| Formula | Space group | Case | Method | Remark | Result | experiment |
|---|---|---|---|---|---|---|
| titanium | P6/mmm | +0.5% uniaxial strain along [1-100] | PBEsol | - | density of states within about 0.2 eV of the Fermi level 0.949 states/eV per atom; mean Fermi velocity 2.285 10⁵ m/s; Drude plasma energy (mean over directions) 3.201 eV; resistivity times mean free path, ρλ (mean over directions) 14.48 10⁻¹⁶ Ω m²; energy relative to the unstrained cell 0.205 meV/atom; uniaxial stress, positive in tension 0.822 GPa | unstrained Ti (P63/mmc): plasma energy = 2.52 eV (Drude fit by eye to infrared optical constants) |
| L12 PdCu3 | - | - | PBEsol | - | bulk modulus 176 GPa | - |
| WNbCSi | P3m1 | - | PBEsol | - | resistivity times mean free path, ρλ (mean over directions) 11.89 10⁻¹⁶ Ω m²; resistivity times mean free path, ρλ (in the basal plane) 12.40 10⁻¹⁶ Ω m²; resistivity times mean free path, ρλ (along c) 11.00 10⁻¹⁶ Ω m²; Poisson's ratio (Hill average) 0.329; longitudinal speed of sound in a polycrystal 6.155 km/s; transverse speed of sound in a polycrystal 3.107 km/s | - |
| white tin (tin) | - | - | PBE+D3(BJ) | - | lowest optical phonon at the zone centre (negative if imaginary) 42.92 cm⁻¹ | - |
| HgAl2S4 | Fd-3m | - | PBEsol | - | density 4.686 g/cm³; mean distance to the nearest neighbour 2.435 Å; lattice constant a 10.28 Å; mean distance from the Hg site to its 4 nearest neighbours 2.490 Å | density = 4.68 g/cm³ (spinel, metastable high-pressure phase, X-ray density), a = 10.28 Å (spinel, metastable high-pressure phase) |
| wurtzite MgSe | P63mc | - | PET-OMAD-S (machine-learned potential) | - | volume 26.1 Å³/atom | - |
| wurtzite AlN | P63mc | at 4 GPa | PET-OMat-S (machine-learned potential) | - | volume 10.4 Å³/atom | AlN (P63mc) at ambient pressure: volume = 10.43 Å³/atom (diffraction) |
| NaInSe2 | R-3m | +1.2% biaxial strain in the (0001) plane | PBEsol | - | transverse speed of sound in a polycrystal 2.171 km/s; elastic Debye temperature 248.3 K | - |
| sulvanite-type copper niobium sulfide | - | - | PBEsol | - | theoretical smallest direct gap 2.104 eV | - |
| NaNCO | R3m | - | vdW-DF | - | volume 14.9 Å³/atom | volume = 13.93 Å³/atom (diffraction) |
| ScAl2N3 | I-4m2 | - | PW91 | - | theoretical band gap 2.47 eV | - |
| C15 SrRh2 | - | - | PBEsol | - | density of states within about 0.2 eV of the Fermi level 1.141 states/eV per atom; Drude plasma energy (mean over directions) 4.173 eV; resistivity times mean free path, ρλ (mean over directions) 9.584 10⁻¹⁶ Ω m² | - |
| 2H-ScCuO2 | P63/mmc | - | AM05 | doubtful | hole mass (harmonic mean over directions) 2.157 m_e | - |
| sodium indate | R-3m | - | PBEsol | doubtful | lattice thermal conductivity along the c axis at 300 K 4.673 W/(m K) | - |
| L10 PdZn | - | - | PET-OMAD-S (machine-learned potential) | - | bulk modulus 153 GPa | - |
| ruthenium monosilicide | P6_3/mmc | - | PET-OMAD-S (machine-learned potential) | - | energy relative to the CsCl type structure 302.0 meV/atom | - |
| rock-salt silver bromide | Fm-3m | at 8 GPa | PBE+D3(BJ) | - | volume 21.1 Å³/atom | AgBr (Fm-3m) at ambient pressure: volume = 24.07 Å³/atom (diffraction) |
| ordered Hg0.5Zn0.5Te | P3m1 | - | PBEsol | - | density 6.938 g/cm³; mean distance to the nearest neighbour 2.685 Å; lattice constant a 4.434 Å; lattice constant c 7.326 Å; mean distance from the Te site to its 4 nearest neighbours 2.729 Å | - |
| In2AlP3 | I-4m2 | - | PBEsol | - | bulk modulus 73 GPa | - |
| TaIrCu2 | P4/mmm | - | PET-OMAD-S (machine-learned potential) | without LO-TO splitting | highest zone-center phonon frequency 223 cm-1 | - |
| fcc Ca | Fm-3m | at 1.5 GPa | PET-OMAD-S (machine-learned potential) | - | shear modulus (Hill average) 9.17 GPa; Young's modulus (Hill average) 24.13 GPa; elastic constant C11 26.41 GPa; elastic constant C12 19.38 GPa; elastic constant C44 17.05 GPa; Poisson's ratio (Hill average) 0.315 | Ca (Fm-3m) at ambient pressure: Young's modulus = 19.5 GPa, C11 = 27 GPa, C12 = 18.2 GPa, C44 = 16 GPa; Ca (fcc (A1), Fm-3m) at ambient pressure: Poisson's ratio = 0.305 (348 K); Ca (fcc, Fm-3m) at ambient pressure: shear modulus = 7.4 GPa |
| cubic magnesium stannide | - | at 2 GPa | MACE-MPA-0 (machine-learned potential) | - | lowest optical phonon at the zone centre (negative if imaginary) 203.4 cm⁻¹ | - |
| Heusler HfPd2In | - | - | PBEsol | - | bulk modulus 165 GPa | - |
| Co2ZrSi2 | I4/mmm | at 15 GPa | PBEsol | - | bulk modulus 263 GPa | - |